Calculations on ordered Hf₀.₅Ti₁.₅SiC₃ (space group P3m1, No. 156) ((0001) in-plane biaxial strain of -0.75%) with DFT (r2SCAN) (remark: doubtful) yield a mean high-frequency relative permittivity of 13.82 and a static refractive index n(0) averaged over directions of 3.717. Calculations on AgAlHg₂O₄ (space group I4̄2m, No. 121) with hybrid DFT (HSE06) yield an average volume per atom of 15 A^3/atom. With DFT-LDA, we obtain for GeLiOsV (space group F4̄3m, No. 216) an average volume per atom of 13 A^3/atom. With DFT (r2SCAN), we obtain for Al₃O₈ScZn₂ (space group R3̄m, No. 166) a min. optical phonon freq. at Γ (imag. as negative) of 171.7 cm^-1. Calculations on B2NP (space group P3m1) (+2% biaxial strain in the (10-10) plane) with hybrid DFT (HSE06) yield a calculated direct band gap of 1.557 eV, a ΔE vs. the undeformed cell of 12.80 meV/atom and an average in-plane normal stress (+ tensile, − compressive) of 11.56 GPa. With DFT (r2SCAN), we obtain for ordered Mg₀.₅Zn₀.₅Sc₂O₄ (space group R3m, No. 160) a min. optical phonon freq. at Γ (imag. as negative) of 144.3 cm^-1, a mean phonon thermal conductivity κph at a temperature of 300 K of 14.18 W/mK, a 300 K lattice thermal conductivity (LTC) transverse to the c axis of 15.07 W/mK, a lattice thermal conductivity parallel to c (300 K) of 12.40 W/mK and an average lattice thermal conductivity of the isotopically pure crystal at 300 K of 14.33 W/mK. Calculations on ordered Ba₀.₅Ca₀.₅Eu₂ (space group P4/mmm, No. 123) with DFT (PBEsol) yield a formation energy per atom of 0.0 eV atom⁻¹. With PET-OMAD-S (machine-learned potential), we obtain for ordered In₀.₅Ga₀.₅As₀.₂₅Sb₀.₂₅P₀.₅ (space group Pm, No. 6) (remark: without LO-TO splitting) a maximum zone-center phonon frequency (no LO-TO splitting) of 347 cm^-1. Calculations on Al₂C₂Nb (space group R3̄m, No. 166) with PET-OMAD-S (machine-learned potential) yield a second-order elastic constant C44 of 38.56 GPa, a Poisson's ratio (Hill) of 0.286, a longitudinal sound speed in the polycrystalline material of 7.358 km s⁻¹, a speed of sound (shear waves, polycrystal) of 4.027 km s⁻¹ and a θD from the mean sound velocity of 587.8 K. Calculations on VGe2 (space group I4/mmm) with DFT (PBEsol) yield an average volume per atom of 14 A^3/atom. Calculations on PtSe₆SnTi (space group P3m1, No. 156) with r2SCAN+D3(BJ) yield a cell length a of 3.704 Å, a unit-cell edge length c of 17.61 Å, a density of 6.628 g/cm^3 and an average distance from each atom to its closest neighbor of 2.590 Å. With optB88-vdW, we obtain for Cu₃SbTe₄ (space group I4̄2m, No. 121) an average volume per atom of 29 A^3/atom. With HSE06+D3, we obtain for CO₂ (carbon dioxide) (space group P4₂/mnm, No. 136) (at p = 4 GPa) (remark: doubtful: two programs disagree under rVV10) a calculated direct band gap of 9.255 eV. Calculations on NTi₆ (space group P3̄1m, No. 162) ((0001) in-plane biaxial strain of +0.5%) with GFN1-xTB (tight binding) yield a min. optical phonon freq. at Γ (imag. as negative) of 165.3 cm^-1. With DFT (r2SCAN), we obtain for TiTa2Nb5 (space group I4/mmm) (on the lattice of TiTa2W5) an average distance from each atom to its closest neighbor of 2.766 Å and an average Nb-site bond length (8 nearest neighbors) of 2.766 Å. Calculations on HfSnTe₆Zr (space group P312, No. 149) with DFT (r2SCAN) (remark: doubtful: it includes the strain energy of another functional's geometry) yield a formation energy per atom of -0.7 eV atom⁻¹. With DFT (PBEsol), we obtain for stannite Cu₂HgSnTe₄ ((001) in-plane biaxial strain of +2.25%) an average volume per atom of 30 A^3/atom. With vdW-DF3-opt1, we obtain for AuO₆ScSr₂ (space group Fm3̄m, No. 225) a Poisson's ratio (Hill) of 0.267, a longitudinal sound speed in the polycrystalline material of 6.416 km s⁻¹, a speed of sound (shear waves, polycrystal) of 3.618 km s⁻¹ and a θD from the mean sound velocity of 511.0 K. Calculations on InB2P3 (space group P3m1) with SevenNet-0 (machine-learned potential) yield an average volume per atom of 16 A^3/atom. With sX-LDA, we obtain for K2Cd2OSe2 (space group C2/m) (+3% biaxial strain in the (010) plane) a calculated bandgap energy of 1.8 eV. With DFT (r2SCAN), we obtain for MgGeO₃ (magnesium metagermanate) (space group C2/m, No. 12) a calculated direct band gap of 3.694 eV. In the lab, MgGeO3 (Pbca) shows an optical gap of 5.68 eV (polycrystal, 295 K, diffuse reflectance). Calculations on ordered YOBr₀.₅I₀.₅ (space group P4mm, No. 99) with HSE06+D3 yield an average volume per atom of 22 A^3/atom. With DFT (PBEsol), we obtain for PbO (plumbous oxide) (space group P6₃/mmc, No. 194) a polycrystalline shear modulus in the Voigt-Reuss-Hill approximation of 34.83 GPa, a VRH Young's modulus of 93.16 GPa, a second-order elastic constant C11 of 131.2 GPa, a second-order elastic constant C12 of 61.94 GPa, a second-order elastic constant C13 of 71.96 GPa and a second-order elastic constant C33 of 210.2 GPa. With rigid-ion Morse (force field), we obtain for hexagonal Gd2O3 (space group P-3m1) (remark: without LO-TO splitting) a maximum zone-center phonon frequency (no LO-TO splitting) of 496 cm^-1. In the lab, Gd2O3 (Ia-3) shows a highest zone-centre phonon of 569 cm⁻¹ (powder, Raman).